Simulation summary

## Sc4Pt3Zn in P4/mmm, +1.6% biaxial strain in the (001) plane
GGA-PBEsol results
cell volume per atom: 17.7 Å3/atom

## rhombohedral Cd3S3Se2Sn2 in R3m
GGA-PBEsol results
cell volume per atom: 29.0 Å3/atom

## orthorhombic CaIrSn2 in Cmcm
PET-OMat-S (machine-learned potential) results
cell volume per atom: 22.9 Å3/atom

## TiNb6C2N5 in Imm2
TM results
cell volume per atom: 10.7 Å3/atom

## tetragonal Au2Ta3 in I4/mmm
TM results
cell volume per atom: 17.4 Å3/atom

## scheelite AsGdO4
GGA-PBEsol results
cell volume per atom: 11.9 Å3/atom

## Co2C in Pnnm
SevenNet-l3i5 (machine-learned potential) results
cell volume per atom: 9.1 Å3/atom
lab value: volume = 9.38 Å³/atom (diffraction)

## BaSn2Te3 in P-3m1, +2.4% uniaxial strain along [0001]
r²SCAN results
cell volume per atom: 36.5 Å3/atom

## Zn4N in Pm-3m
GGA-PBEsol results
cell volume per atom: 13.8 Å3/atom

## rock-salt SeZn
r2SCAN-L results
cell volume per atom: 19.0 Å3/atom
lab value: SeZn (F-43m): volume = 22.55 Å³/atom (diffraction)

## hexagonal GeHf4Si2Zn in P-6m2
r²SCAN results
cell volume per atom: 19.7 Å3/atom

## rhombohedral Hf7O16Pb2 in R-3
GGA-PBEsol results
cell volume per atom: 12.4 Å3/atom